Crystal, Space group, Case, Theory, Remark, Result, experiment
TaW, Cmmm, "(010) surface, 13.9 Å film", DFT (PBE), -, surface formation energy 2.74 J m⁻², -
CdMnTe2, P3m1, -, DFT (PBE), not the ground state, me* 1.11 m0, -
TiGe2O6(001) slab, C2, d_slab = 17.6 Å, revTPSS, -, "calculated direct gap Eg,dir 4.156 eV", -
SnPtSe4, C2/m, -, PBE+D3(BJ), -, unit-cell edge length a 12.74 Å; b 3.810 Å; c-axis length 6.578 Å; mass per unit volume 7.604 g cm⁻³; mean NN distance 2.563 Å; β (conventional cell) 120.6 degrees, -
In5P4Sb, R3m, -, PET-OMAD-S+D3(BJ) (machine-learned potential), -, B0 63 GPa, -
MgZnO2(110) slab, P4/mmm, d_slab = 8.6 Å, DFT (PBE), -, surface formation energy 0.71 J m⁻², -
Ge2Sb2S5, P-3m1, "two-dimensional (2D) nanosheet, 2L", HSE06@PBE, -, EA 4.73 eV, -
HfTiNi2Sn2(110) slab, Pmn21, d_slab = 11.5 Å, DFT (PBE), -, VBM depth below vacuum 4.09 eV, -
CdZn5S3Se3, P3m1, "Ga_{Zn} (site 5 of 5), x_Ga = 20%", DFT-LDA, -, calculated HOMO-LUMO energy gap ΔEHL 0.000 eV, -
layered hexagonal aluminum nitride(10-10) slab, P63/mmc, d_slab = 17.2 Å, DFT (PBE), -, VBM depth below vacuum 4.52 eV, "AlN (P63mc): ionisation energy = 9.5 eV (air-exposed epitaxial film, unchanged after sputter and anneal, synchrotron ARUPS)"
tetradymite-type Sb2SeTe2, -, "I_{Te}, 1 of 14 replaced", PBE+D3(BJ), doubtful, substitution energy E_sub 0.03 eV, -
gallium selenide, C2/m, "two-dimensional (2D) nanosheet, 3L", DFT (r2SCAN), -, VBM depth below vacuum 5.22 eV, GaSe (P-6m2): ionisation energy = 5.4 eV (ultraviolet photoemission in ultrahigh vacuum)
Sb2AsS2(110) slab, C2/m, d_slab = 7.3 Å, DFT (r2SCAN), doubtful: it includes the strain energy of another functional's geometry, surface formation energy 0.29 J m⁻², -
ScCdInO4(11-20) slab, R3m, d_slab = 3.4 Å, PBE0, -, calculated band gap Eg 4.29 eV, -
alpha-ScHO2, Pnma, "neutral H vacancy, 32-atom cell, from the pure elements", DFT (PBE), -, E_f 3.01 eV, -
Pt2GeSi, Pmma, "(100) surface, 9.9 Å film", DFT (PBE), -, density of states within about 0.2 eV of the Fermi energy 0.186 states/eV per atom, -